Calculated properties

## layered LiMoO2 (R-3m)
r2SCAN+rVV10 results
computed band gap: 0.0 eV

## Cd3Se2S (P3m1)
QSGW results
computed band gap: 2.3 eV

## ordered Ga0.25Al0.75N (Pm)
DD-RSH-CAM with spin-orbit coupling results
computed band gap: 5.7 eV
experimental value: Ga0.25Al0.75N (alloy, wurtzite, P63mc): band gap 5.25 eV (film, 300 K, deep-UV photoluminescence)

## LiScSi2O6 (C2/c)
HSE results
computed band gap: 7.1 eV

## DyPdIn (P-62m)
HSE results
remark: 4f levels left out
computed band gap: 0.0 eV

## AgAl3As2Te2 (P-4m2)
HSE results
computed band gap: 1.6 eV

## monoclinic Na3YCl6
HSE results
computed band gap: 6.7 eV

## PbAl2Sb2O7 (R32)
HSE results
computed band gap: 3.8 eV

## Gd3CuO6 (Cmc21)
r2SCAN+U results
computed band gap: 0.6 eV

## Bi2InSe4I (C2/m)
HSE results
computed band gap: 1.7 eV

## tantalum oxide (Ta2O5) (C2)
HSE results
computed band gap: 3.9 eV
experimental value: Ta2O5 (phase not stated): band gap 3.9 eV

## zinc-blende BeS
HSE results
computed band gap: 4.1 eV
experimental value: band gap 5.5 eV

## ZnGeN2 (I-42d)
HSE results
computed band gap: 3.0 eV
experimental value: ZnGeN2 (Pna21): band gap 3.4 eV (vapor-liquid-solid grown, photoluminescence)

## Ag2ZnSiSe4 (I-4)
HSE results
computed band gap: 2.0 eV

## Al2TeS2 (Cc)
HSE results
computed band gap: 2.2 eV

## yttrium gold oxide (Y4Au2O) (I4/mmm)
r²SCAN results
computed band gap: 0.0 eV

## Mg2Rh5GeB2 (P4/mbm)
r²SCAN results
computed band gap: 0.0 eV

## barium yttrium fluoride (BaY2F8) (I222)
HSE results
computed band gap: 8.7 eV

## cadmium manganese telluride (Cd2MnTe3) (I-4m2)
HSEsol results
computed band gap: 2.1 eV

## cubic NbC
r²SCAN results
computed band gap: 0.0 eV
experimental value: band gap 0 eV (a metal, no gap)

## Mg2ScSbO6 (R3)
HSE results
computed band gap: 5.8 eV

## chromium oxide (Cr6O11) (P-1)
r2SCANh results
computed band gap: 0.0 eV

## delafossite CuScO2 (R-3m)
HSE results
computed band gap: 3.6 eV
experimental value: optical gap 3.88 eV (3-layer polytype, powder, UV-vis absorption spectra)

## cadmium zinc tin antimonide (CdZnSn2Sb4) (I-4)
HSE06 with spin-orbit coupling results
computed band gap: 0.1 eV